Calculated properties

When unstrained BaSbO3 (breathing-distorted cubic perovskite, Fm-3m) is measured, the smallest direct gap is 2.54 eV (powder, 300 K, diffuse reflectance spectroscopy). When monoclinic BaSbO3 in #12 (uniaxial [001] strain of +1.5%) is calculated with HSE06 (remark: doubtful: the k-points may have missed a band edge, or a crossing of bands), the computed band gap is 1.57 eV. When cubic ordered W0.125Mo0.875 in #225 is calculated with MACE-MPA-0 (machine-learned potential) (remark: without LO-TO splitting), the highest optical phonon frequency at Γ is 207 1/cm.